| Formula | Symmetry | System | expt. | Method | Remark | Result |
|---|---|---|---|---|---|---|
| Fe<sub>2</sub>Co | I4/mmm, no. 139 | - | - | r²SCAN + SOC | - | magneto-crystalline anisotropy energy E<sub>MCA</sub> -0.0027 meV per magnetic atom |
| Cs2Au2Se3 | C2/c | 197Au Mössbauer spectrum | - | r²SCAN+rVV10 | - | quadrupole splitting ΔE<sub>Q</sub> of Au -5.42 mm/s; principal EFG component V<sub>zz</sub> at the Au site -51.1 ×10²¹ V/m²; Au quadrupolar asymmetry parameter η<sub>Q</sub> 0.07 |
| Cr<sub>8</sub>Ir | I4/mmm, no. 139 | - | - | r2SCAN | - | principal EFG component V<sub>zz</sub> at the Ir site 7.44 ×10²¹ V/m²; Ir quadrupolar asymmetry parameter η<sub>Q</sub> 0.00; abs(C<sub>Q</sub>) for Ir 147 MHz; highest zero-field quadrupole resonance frequency of the Ir nuclei 73.4 MHz |
| Sc<sub>8</sub>MnGa<sub>2</sub> | Immm, no. 71 | - | - | r2SCAN | - | AFM–PM transition temperature T<sub>N</sub> 339 K; T<sub>MFA</sub> 479 K; Θ<sub>CW</sub> 245 K; magnon bandwidth W 108 meV; fastest spin-wave speed 21 km/s; lowest spin-wave speed c<sub>min</sub> 13 km/s |
| LiBaGe<sub>2</sub> | Pnma, no. 62 | mobile holes (h⁺) | - | HSE06 + SOC | - | Seebeck coefficient α for a doping density of 1e+20/cm³ at 900 K 3 μV K⁻¹ |
| Hf<sub>6</sub>MnSe<sub>2</sub> | P-62m, no. 189 | - | - | r2SCAN | - | T<sub>C</sub> 303 K |
| YMgFe<sub>2</sub>O<sub>6</sub> | P1, no. 1 | - | - | r2SCAN | - | Θ<sub>CW</sub> -471 K |
| Sr<sub>2</sub>OsN<sub>4</sub> | P2<sub>1</sub>/m, no. 11 | Mössbauer signal from 189Os nuclei | - | r2SCAN | - | nuclear quadrupole coupling constant of osmium 4.81 mm/s; principal EFG component V<sub>zz</sub> at the Os site 6.75 ×10²¹ V/m²; Os quadrupolar asymmetry parameter η<sub>Q</sub> 0.88 |
| Sr8AuBi5 | I-4 | - | - | r²SCAN+rVV10 | - | principal EFG component V<sub>zz</sub> at the Au site -3.82 ×10²¹ V/m²; Au quadrupolar asymmetry parameter η<sub>Q</sub> 0.00; abs(C<sub>Q</sub>) for Au 50.6 MHz; highest zero-field quadrupole resonance frequency of the Au nuclei 25.3 MHz |
| monoclinic libethenite (basic copper phosphate) | - | 300 K | - | r2SCAN | - | percentage share of four-phonon interactions in the scattering of heat-conducting phonons 11; percentage of κ<sub>lat</sub> carried by phonon coherences 38 |
| I4/mmm Bi2O2Se(103) on P31c Ge3N4(10-10) | - | - | - | r²SCAN+rVV10 with HSE06 band edges | - | conduction band offset (Bi<sub>2</sub>O<sub>2</sub>Se relative to Ge<sub>3</sub>N<sub>4</sub>) -2.56 eV |
| V2CrPd6 | Fmmm | - | - | r²SCAN + SOC | - | m<sub>orb</sub>(Cr) for M ∥ b 0.002 μ_B; m<sub>L</sub>(V) with spins along the a direction 0.008 μ_B; m<sub>L</sub>(Cr) with spins along the a direction 0.012 μ_B |
| K4LiCu3F12 | Im-3m | - | - | r²SCAN shifted to the HSE06 gap | - | direct contribution to the absorption coefficient at 589 nm 30 per μm |
| FeNi2Rh5 | I4/mmm | - | - | r²SCAN + SOC | - | magneto-crystalline anisotropy energy density K<sub>MCA</sub> 0.59 MJ/m³; magneto-crystalline anisotropy energy E<sub>MCA</sub> 0.13 meV per magnetic atom; μ₀H_a 1.9 T; magnetic hardness parameter 1.07; BH_max limit 128 kJ/m³ |
| VPd<sub>2</sub>Pt<sub>4</sub> | C2/m, no. 12 | - | - | r²SCAN + SOC | - | magneto-crystalline anisotropy energy density K<sub>MCA</sub> 1.10 MJ/m³; magneto-crystalline anisotropy energy E<sub>MCA</sub> 0.71 meV per magnetic atom |
| Ba<sub>4</sub>Pt<sub>2</sub>Zn<sub>3</sub> | C2/m, no. 12 | - | - | r2SCAN | - | cell volume per atom 30.2 Å3/atom |
| cubic lithium zinc antimonide | - | - | - | HSE06 + SOC | - | Seebeck coefficient α at 600 K without doping 100 μV K⁻¹ |
| Sc<sub>4</sub>MnRu<sub>3</sub> | I4/mmm, no. 139 | - | - | r²SCAN + SOC | - | scandium orbital moment m<sub>orb</sub> for the [0 1 −0.89] spin direction -0.002 μ_B; manganese orbital moment m<sub>orb</sub> for the [0 1 −0.89] spin direction 0.014 μ_B; m<sub>L</sub>(Mn) with spins along the a direction 0.016 μ_B |
| La<sub>2</sub>IrAu<sub>3</sub>Al<sub>4</sub> | P-4m2, no. 115 | - | - | r2SCAN | - | principal EFG component V<sub>zz</sub> at the Ir site -8.68 ×10²¹ V/m²; Ir quadrupolar asymmetry parameter η<sub>Q</sub> 0.00 |
| Gd<sub>5</sub>Si<sub>3</sub>/β-Ga<sub>2</sub>O<sub>3</sub> (-201) contact | - | - | - | r²SCAN with HSE06 band edges | this method failed its lab check; 4f levels left out | n-type Schottky barrier -0.48 eV; p-type Schottky barrier 4.66 eV |
| CaAg2O4 | I41/a | Ni on Ca's site, in equilibrium with the phases into which the crystal would decompose | - | r²SCAN with HSE06 band edges | - | formation energy in the +2 charge state with the Fermi level at the valence band maximum 0.61 eV |
| monazite-type strontium chromate(VI) | - | geometry: r2SCAN | band gap = 2.44 eV (powder, UV-visible diffuse reflectance) | evGW0 | - | calculated band gap 5.55 eV |
| SrSnO<sub>3</sub> (strontium tin oxide) | Imma, no. 74 | Cl dopant on an O site, Wyckoff site 8g, x = 0.25, y = 0.04, z = 0.25, growth conditions minimizing the defect's E<sub>form</sub> | - | r²SCAN with HSE06 band edges | further charges may be stable; The perfect crystal gains by a distortion that a defect or a carrier set off in another calculation, so it is probably unstable at 0 K, and these numbers are for the undistorted form | formation energy in the +1 charge state with the Fermi level at the valence band maximum -0.26 eV |
| BiMg<sub>2</sub>IrO<sub>8</sub> | Cmmm, no. 65 | Mössbauer signal from 193Ir nuclei | - | r2SCAN | - | quadrupole splitting ΔE<sub>Q</sub> of Ir 2.97 mm/s; principal EFG component V<sub>zz</sub> at the Ir site 19.1 ×10²¹ V/m²; Ir quadrupolar asymmetry parameter η<sub>Q</sub> 0.17 |
| amorphous Al1O0.6N0.6 on 4H-SiC | - | - | - | r2SCAN | a learned potential made the glass | gate insulator density ρ<sub>ins</sub> 3.007 g/cm^3; ε<sub>∞</sub> of the gate dielectric 3.534 |
| Mg<sub>5</sub>Ag<sub>4</sub>Au | P4/mmm, no. 123 | Mössbauer signal from 197Au nuclei | - | r2SCAN | - | quadrupole splitting ΔE<sub>Q</sub> of Au -0.32 mm/s; principal EFG component V<sub>zz</sub> at the Au site -3.03 ×10²¹ V/m²; Au quadrupolar asymmetry parameter η<sub>Q</sub> 0.00 |
| Ag (100)/BiOCl monolayer | - | - | - | r²SCAN+rVV10 | - | vacuum level (VL) shift due to the added sheet 0.018 eV |
| ZrMoMn | Imma, no. 74 | - | - | r2SCAN | - | Θ<sub>CW</sub> -69 K |
| TiSiO<sub>4</sub> (titanium orthosilicate) | F-43m, no. 216 | Al dopant on a Ti site, in the growth environment that most promotes this defect | - | r²SCAN with HSE06 band edges | further charges may be stable | formation energy in the 0 charge state with the Fermi level at the valence band maximum 1.36 eV |
| PbGa<sub>2</sub>O<sub>4</sub> | Ama2, no. 40 | - | - | r2SCAN | - | one-dimensional rms displacement of Pb atoms at 0 K 0.036 Å; one-dimensional rms displacement of Ga atoms at 0 K 0.039 Å; one-dimensional rms displacement of O atoms at 0 K 0.062 Å |
| La<sub>2</sub>AgAu | P2<sub>1</sub>/m, no. 11 | - | - | r2SCAN | - | principal EFG component V<sub>zz</sub> at the Au site 10.5 ×10²¹ V/m²; Au quadrupolar asymmetry parameter η<sub>Q</sub> 0.77; abs(C<sub>Q</sub>) for Au 139 MHz; highest zero-field quadrupole resonance frequency of the Au nuclei 76.0 MHz |
| RbAgCrBr<sub>6</sub> | P312, no. 149 | - | - | HSE06 | - | calculated band gap 0.35 eV |